Task: estimate the GGA-PBEsol result for Ba₂Ag₂CSe (P-6m2) (at 0.5 GPa).
Answer: a 4.346 Å, length of lattice vector c 8.843 Å, density ρ 6.674 g cm⁻³, average nearest-neighbour interatomic distance 2.715 Å, shortest bond length from C to its first coordination sphere 2.509 Å and distance from C to its farthest first-shell neighbor 2.509 Å

Task: estimate the MS2 result for a 2D slab of GeC (+0.8% uniaxial strain along a shortest lattice vector).
Answer: VBM depth below vacuum 4.93 eV

Q: What does GGA-PBEsol give for CuHfTiP₃ (Pmm2)?
A: The DOS within ~0.2 eV of E_F is 0.421 states/eV per atom.

Q: What does GGA-PBEsol give for SrPbTi2O6 (Pmm2) (+4.5% shear strain between [001] and [100])?
A: The strain-induced change in total energy is 5.681 meV atom⁻¹ and the shear stress is 3.481 GPa.

Q: What does r²SCAN give for hcp Ag (P63/mmc) (+1% uniaxial strain along [0001])?
A: The calculated E_gap is 0.00 eV.
As measured, unstrained Ag (Fm-3m) has a band gap of 0 eV (a metal, no gap).

Q: What does PBE+U give for Na₂NiO₂ (Cmc2₁) (remark: doubtful: it includes the strain energy of another functional's geometry)?
A: The relative energy E_rel (reference: P-3m1 structure) is -175.0 meV atom⁻¹.

Q: What does r²SCAN give for NiCu₄ (R-3m)?
A: The a is 2.511 Å, the length of lattice vector c is 30.82 Å, the density ρ is 9.261 g cm⁻³ and the average nearest-neighbour interatomic distance is 2.497 Å.

Task: estimate the HSE06@PBE result for trigonal Te.
Answer: calculated E_gap 0.57 eV
Experimentally, it has a band gap of 0.33 eV.

Q: What does r²SCAN give for RbH (Fm-3m) (on the lattice of KH) (remark: without LO-TO splitting)?
A: The ω_max(Γ) is 590 cm^-1.

Task: estimate the GGA-PBE result for Ba4Zn2AsPBi2 (Cm).
Answer: volume 34.3 A^3/atom

Q: What does GGA-PBE give for KY₃S₃TeSe (P-6) (remark: doubtful: it includes the strain energy of another functional's geometry)?
A: The E_f is -1.39 eV per atom.

Q: What does GGA-PBE give for TaWCo₆ (P-6m2)?
A: The DOS within ~0.2 eV of E_F is 1.019 states/eV per atom.

Task: estimate the GGA-PBE result for Y₃Ni₈B₆ (Fmmm).
Answer: a 5.018 Å, unit cell dimension b 8.653 Å and length of lattice vector c 17.51 Å

Q: What does PET-OMat-S (machine-learned potential) give for Pt₂CuIn (P4/mmm) (+2% uniaxial strain along [100])?
A: The strain-induced change in total energy is 2.874 meV atom⁻¹ and the uniaxial stress (tension positive) is 2.774 GPa.

Task: estimate the GGA-PBEsol result for Ti₄MoN₅ (R-3m) (+3% uniaxial strain along [0001], other dimensions held).
Answer: DOS within ~0.2 eV of E_F 0.444 states/eV per atom, strain-induced change in total energy 12.54 meV atom⁻¹ and uniaxial stress (tension positive) 14.33 GPa

Q: What does GGA-PBEsol give for isoferroplatinum (Pt₃Fe) (remark: not the ground state)?
A: The net magnetic moment μ is 1.02 μB/atom.
In experiments on Pt3Fe (disordered fcc, Fm-3m), the saturation moment per atom is 1 μB (disordered by cold working, low temperature).